carobbiite (KF): calculated and measured properties

Cohesive energy: calculated: diffusion Monte Carlo on cohesion (with LDA's fixed nodes) 3.8 eV/atom; DFT (r2SCAN) 3.79 eV/atom; DFT-PBE 3.73 eV/atom; r²SCAN+rVV10 3.87 eV/atom; diffusion Monte Carlo, on the r²SCAN structure 3.81 eV/atom; AFQMC, on the r²SCAN structure 3.84 eV/atom; AFQMC 3.83 eV/atom | lab: 3.8 eV per atom (from formation heats); 175.8 kcal/mol, or 3.812 eV per atom (experimental atomization energy per formula unit); 3.77 eV per atom
Static dielectric constant: calculated: PBE+D3 5.87; DFT-PBEsol 6.008; DFT-PBE 6.397; HSE06+D3 5.25; DFT (r2SCAN) 5.43; PBE0 6.03; r²SCAN0 5.29; PBE+D3(BJ) 5.875; r²SCAN+D3 5.21; revPBE+D3 6.12; r²SCAN+D4 5.36; hybrid DFT (HSE06) 6.01; BLYP 6.5; DFT (LDA) 5.427 | lab: 5.46 (tabulated)
C12: calculated: MS2 14.6 GPa; DFT (LDA) 17.44 GPa; r²SCAN+D4 14.3 GPa; hybrid DFT (HSE06) 14.9 GPa; DFT-PBEsol 15 GPa; vdW-DF-cx 11.5 GPa; PBE0 14.9 GPa; DFT (r2SCAN) 14.4 GPa; BEEF-vdW 12.5 GPa; r²SCANh 14.6 GPa; revTPSS 13.4 GPa; DFT-PBE 14.1 GPa; AM05 14 GPa; RPBE 12.6 GPa | lab: 14.6 GPa (NaCl structure, single crystal, 298 K, adiabatic, ultrasonic)